DFT results

[r2SCAN] Cs2RbAgF4 (space group I4/mmm): mass density = 4.80 g/cm³, E_compound − E_competing phases = 82 meV per atom, cohesive energy Ec = 3.43 eV atom⁻¹
[r2SCAN] MnZnGe (space group P4/nmm): mass density = 6.86 g/cm³, cohesive energy Ec = 2.93 eV atom⁻¹, N(EF) = 0.476 per eV per atom
[r2SCAN+rVV10] 3R-Lu2CCl2: layer exfoliation energy = 15.0 meV/Å^2
[r2SCAN] perovskite-type ScRh3B: shear modulus μ = 104 GPa, Young modulus = 268 GPa
[r2SCAN+U] Mn2CrF6 (space group P4_2/mnm): average volume per atom = 13.3 Å^3/atom
[r2SCAN] EuNiAl4Si2 (space group P4/mmm): net magnetic moment μ = 0.86 μ_B/atom
[r2SCAN] SmMoTe5 (space group P-1): mass density = 6.94 g/cm³, E_compound − E_competing phases = 41 meV per atom, N(EF) = 0.22 per eV per atom
[r2SCAN+rVV10] BaAu2F4 (space group P4/mmm): average volume per atom = 18.7 Å^3/atom
[r2SCAN] Zr6RhSn2 (space group P-62m): mass density = 7.47 g/cm³, E_compound − E_competing phases = -5 meV per atom, cohesive energy Ec = 5.70 eV atom⁻¹, N(EF) = 0.93 per eV per atom
[r2SCAN+rVV10] TlLaTe2 (space group Fm-3m): enthalpy of formation = -1.19 eV atom⁻¹
[r2SCAN] tetragonal CuRh2O4: average volume per atom = 10.9 Å^3/atom; vs measured: volume 10.76 Å³/atom (295 K, diffraction)
[r2SCAN+U] Ba2BiNiO6 (space group Fm-3m): site magnetic moment (max.) = 1.34 μB, net magnetization = 0.08 T, absolute DOS spin polarization at EF = 100 %, E(lowest non-FM order) − E(FM) = 7 meV per magnetic atom
[r2SCAN] Li2BeGeO4 (space group Pc): calculated direct band gap = 5.46 eV
[HSE06] KLaF4 (space group R-3m): calculated energy gap = 8.73 eV
[r2SCAN+U] KLaCoO3 (space group P4/mmm): enthalpy of formation = -2.25 eV atom⁻¹
[r2SCAN] YPtSi (space group P-62m): enthalpy of formation = -1.13 eV atom⁻¹